First-principles data

With PBEsol+SOC, we obtain for half-Heusler RuZrSb a TCR at 300 K of 0.36 % per K, an electrical resistivity at 77 K of 9.6 μΩ cm, a ρ_wire (8 nm, 300 K, best of three axes) of 70 μΩ cm, a current-weighted MFP at 300 K of 1.8 nm, a Drude momentum relaxation time at 300 K of 5.2 fs and a κel at 300 K from the Wiedemann–Franz relation of 12 W/m·K. Calculations on Sn3Mg2O8 (space group C2/m, No. 12) (at 300 K) with r2SCAN yield a median vg (heat carriers, highest-κ direction) of 3.1 km s⁻¹ and a median lifetime of phonons carrying heat along the best-conducting direction of 18 ps. With HSE06+SOC, we obtain for electrons in In3ZnAsSe4 (space group P1, No. 1) a Seebeck coefficient S at T = 900 K and doping concentration 1e+18 cm⁻³ of -382 μV K⁻¹, a Seebeck coefficient S at T = 900 K and doping concentration 1e+19 cm⁻³ of -196 μV K⁻¹ and a Seebeck coefficient S at T = 900 K and doping concentration 1e+20 cm⁻³ of -69 μV K⁻¹. Calculations on DyMoO4F (space group P21/c) with r2SCAN yield a wavenumber of the highest-lying longitudinal polar phonon of 995 1/cm. Calculations on MgSiTeO6 (space group P-31c, No. 163) (at 600 K) with r2SCAN yield a median phonon mean free path for heat conduction of 24 nm, a median group velocity of heat-carrying phonons of 4.2 km s⁻¹ and a median lifetime of heat-carrying phonons of 4.5 ps. Calculations on MgCa2SbO6 (space group P21/c, No. 14) with r2SCAN yield a Ca-projected mean phonon frequency of 186 1/cm, a Mg-projected mean phonon frequency of 293 1/cm, a Sb-projected mean phonon frequency of 192 1/cm and an O-projected mean phonon frequency of 386 1/cm. Calculations on kawazulite (Bi2Te2Se) with r2SCAN+SOC (remark: The undoped crystal's own electrons and holes change the coefficient by 10 μV/K or more up to 10¹⁸ per cm³ at 300 K, up to 10¹⁹ at 600 K and up to 10²⁰ at 900 K, and the second set's often at heavier doping and lower temperature too. Those values, of which some even have their sign reversed, hang on the gap, and on giving electrons and holes the same relaxation time. r2SCAN usually makes a gap too narrow. HSE06 gives these bands a gap of 0.27 eV) yield a thermoelectric power of the undoped crystal at 300 K with density-of-states scattering of -364 μV K⁻¹, a thermoelectric power of the undoped crystal at 600 K with density-of-states scattering of -197 μV K⁻¹ and a thermoelectric power of the undoped crystal at 900 K with density-of-states scattering of -147 μV K⁻¹. Experiment gives RbI (Fm-3m) a highest zone-centre phonon of 76 cm⁻¹ (film, far-infrared transmission). With r2SCAN+rVV10, we obtain for rock-salt RbI (remark: without LO-TO splitting) a top zone-centre optical mode of 82 1/cm. Calculations on Ho2Cu(SO4)2(TeO3)2 (space group P-1) with r2SCAN yield an O a-axis RMS displacement at 298 K of 0.103 Å, a root mean square displacement (RMSD) of O along the crystallographic b axis at 298 K of 0.103 Å and a root-mean-square displacement of oxygen along the c axis at 298 K of 0.102 Å. With r2SCAN+SOC, we obtain for holes in SnGeP2O8 (space group C2/m, No. 12) a Seebeck coefficient S at T = 900 K and doping concentration 1e+18 cm⁻³ of 809 μV K⁻¹, a Seebeck coefficient S at T = 900 K and doping concentration 1e+19 cm⁻³ of 610 μV K⁻¹, a Seebeck coefficient S at T = 900 K and doping concentration 1e+20 cm⁻³ of 412 μV K⁻¹ and a Seebeck coefficient S at T = 900 K and doping concentration 1e+21 cm⁻³ of 214 μV K⁻¹. With r2SCAN, we obtain for ScYSi2O7 (space group C2, No. 5) (at 300 K) a median phonon mean free path for heat conduction of 43 nm, a median group velocity of heat-carrying phonons of 3.6 km s⁻¹ and a median lifetime of heat-carrying phonons of 8.9 ps. Calculations on Na2PdF4 (space group P21/c) (at 300 K) with r2SCAN yield a lattice thermal conductivity (kL) of 2.5 W/m·K, a phonon thermal conductivity of the isotopically pure crystal of 2.5 W/m·K, a κ_lat (grain size 100 nm) of 2.0 W/m·K, a lattice thermal diffusivity of 0.93 mm²/s, a CV of 2.69 MJ/(m³ K) and a heat-capacity-weighted anharmonic phonon linewidth as a percentage of frequency of 5.8. With r2SCAN, we obtain for LiGe2N3 (space group Cmc21, No. 36) a maximum longitudinal piezoelectric coefficient e33* of 0.68 C/m2, a maximum longitudinal piezoelectric strain coefficient of 2.6 pC/N, a maximum shear piezoelectric coefficient d of 3.9 pC/N, an abs(dh) of 0.2 pC/N, a piezoelectric voltage constant g33 maximized over crystal orientation of 29.4 mV m/N and a maximum thickness-mode electromechanical coupling coefficient k_t² of 1.7 %. With r2SCAN+SOC, we obtain for holes in CuAuGa2S4 (space group I-4) (remark: The undoped crystal's own electrons and holes change the coefficient by 10 μV/K or more up to 10¹⁹ per cm³ at 900 K, and the second set's often at heavier doping and lower temperature too. Those values hang on the gap, and on giving electrons and holes the same relaxation time. r2SCAN usually makes a gap too narrow. HSE06 gives these bands a gap of 1.59 eV) a Seebeck coefficient S at T = 300 K and doping concentration 1e+18 cm⁻³ of 537 μV K⁻¹, a Seebeck coefficient S at T = 300 K and doping concentration 1e+19 cm⁻³ of 345 μV K⁻¹, a Seebeck coefficient S at T = 300 K and doping concentration 1e+20 cm⁻³ of 183 μV K⁻¹ and a Seebeck coefficient S at T = 300 K and doping concentration 1e+21 cm⁻³ of 78 μV K⁻¹. Calculations on Be2GeSiAs4 (space group I-4, No. 82) with r2SCAN yield a NLO coefficient d_powder of 36.3 pm/V, a maximum SHG coefficient d for parallel pump and harmonic polarizations of 49.5 pm/V and a nonlinear optical Miller delta δM of 0.044 pm/V. With r2SCAN, we obtain for β-HfMo2O8 (space group C2/c) (at 600 K) a cubic force at classical thermal amplitudes (% of harmonic) of 19, a percentage contribution of four-phonon processes to the scattering of heat-carrying phonons of 29 and a percentage of lattice thermal conductivity from wave-like tunnelling of 41. With r2SCAN+rVV10, we obtain for CaSrTe4 (space group P4/nbm, No. 125) an rms atomic displacement of strontium per Cartesian direction at 298 K of 0.113 Å, an rms atomic displacement of calcium per Cartesian direction at 298 K of 0.117 Å and an rms atomic displacement of tellurium per Cartesian direction at 298 K of 0.113 Å. Calculations on InAg2AsS4 (space group P1, No. 1) with r2SCAN (remark: signs depend on the cell's orientation) yield a piezoelectric tensor component e21 of 0.46 C/m2, a piezoelectric tensor component e22 of 0.70 C/m2, a piezoelectric tensor component e23 of 0.46 C/m2, a piezoelectric tensor component e24 of -0.34 C/m2, a piezoelectric tensor component e25 of 0.15 C/m2 and a piezoelectric tensor component e26 of 0.01 C/m2. With r2SCAN+U, we obtain for SnZrMn2O6 (space group R3, No. 146) a specific heat at constant volume at 298 K of 0.476 J/(g K). With PBEsol, we obtain for trigonal V6C5 a superconducting gap parameter Δ of 0.024 meV, a London magnetic penetration depth of 100 nm, a coherence length of 1200 nm, a renormalized Sommerfeld coefficient γ0(1 + λep) of 18 mJ/(K² mol of formula units), a D(EF) including both spins of 0.53 per eV per atom and an ωp of 2.2 eV. With r2SCAN, we obtain for post-perovskite MgSiO3 (at 300 K) a frequency below which phonons contribute 50% of κL in 100 nm grains of 251 1/cm and a frequency below which phonons contribute 90% of κL in 100 nm grains of 533 1/cm. Calculations on BiSiTe3 (space group P-31m) with r2SCAN+rVV10 and r2SCAN yield a wavenumber of the most intense Raman band of 111 1/cm, a percent area of the most intense Raman band of 53, a Raman scattering efficiency S of the strongest mode of 40000 ×10⁻⁹ per cm per sr, a Raman scattering efficiency dS/dΩ summed over all modes of 75000 ×10⁻⁹ per cm per sr and an average electronic contribution to the dielectric constant of 13.25. With r2SCAN+U, we obtain for Cr2PtO6 (space group Pnnm, No. 58) (at 600 K) a frequency below which phonons contribute 50% of κL in 100 nm grains of 100 1/cm and a frequency below which phonons contribute 90% of κL in 100 nm grains of 252 1/cm. With r2SCAN+SOC, we obtain for Rh3Bi2S2 (space group C2/m) (remark: The undoped crystal's own electrons and holes change the coefficient by 10 μV/K or more up to 10²¹ per cm³ at 300 K, up to 10²¹ at 600 K and up to 10²¹ at 900 K, and the second set's often at heavier doping and lower temperature too. Those values, of which some even have their sign reversed, hang on the overlap, and on giving electrons and holes the same relaxation time. r2SCAN can close a real gap) an intrinsic σ/τ along the most conductive axis at 300 K of 100 ×10¹⁸ per Ω m s, an intrinsic σ/τ along the most conductive axis at 600 K of 99 ×10¹⁸ per Ω m s, an intrinsic σ/τ along the most conductive axis at 900 K of 97 ×10¹⁸ per Ω m s, an undoped σ/τ along the second-best conducting axis at 300 K of 90 ×10¹⁸ per Ω m s, an undoped σ/τ along the second-best conducting axis at 600 K of 90 ×10¹⁸ per Ω m s and an undoped σ/τ along the second-best conducting axis at 900 K of 88 ×10¹⁸ per Ω m s. With HSE06, we obtain for Tl3AsS3 (space group R3m, No. 160) an electronic dielectric constant of 8.53, a refractive index n of 2.92, a Δn of 0.195, a below-gap reflectance of 0.240 and an electronic polarizability αe of 31.6 Å³ per formula unit. With r2SCAN, we obtain for Mg2Si2As3P (space group C2, No. 5) a one-dimensional root-mean-square displacement of arsenic at 0 K of 4.3 pm and a one-dimensional root-mean-square displacement of arsenic at 300 K of 9.2 pm. With r2SCAN, we obtain for Sr6CdSn(BO3)6 (space group R-3) an electronic dielectric constant of 3.08, a phonon contribution to the static permittivity of 7.71, a refractive index n of 1.76, a Δn of 0.023, a below-gap reflectance of 0.075 and an electronic polarizability αe of 39.0 Å³ per formula unit. With r2SCAN, we obtain for Rb3VO8C (space group Cm, No. 8) a largest electro-optic tensor element rij of 5.77 pm/V, a largest EO figure of merit n³r of 24.0 pm/V and a maximum electro-optic figure of merit n³r/ε (ε along the field) of 3.19 pm/V. With r2SCAN, we obtain for HoSeO3Cl (space group Pnma, No. 62) (remark: without LO-TO splitting) a top zone-centre optical mode of 879 1/cm. With r2SCAN+rVV10, we obtain for AcNaPo2 (space group R-3m, No. 166) an rms atomic displacement of sodium per Cartesian direction at 0 K of 0.082 Å, an rms atomic displacement of actinium per Cartesian direction at 0 K of 0.036 Å and an rms atomic displacement of polonium per Cartesian direction at 0 K of 0.038 Å. Calculations on Na2MnTe2 (space group Ibam) (at 300 K) with r2SCAN+rVV10 yield an a-axis lattice thermal conductivity of a single 100 nm grain of 1.1 W/m·K, a b-axis κph within one 100 nm crystallite of 0.51 W/m·K and a grain-interior phonon thermal conductivity parallel to c at 100 nm grain size of 1.2 W/m·K. With HSE06+SOC, we obtain for Al2CaTe4 (space group P4/nbm, No. 125) a Seebeck coefficient S of the undoped material at 900 K of -466 μV K⁻¹.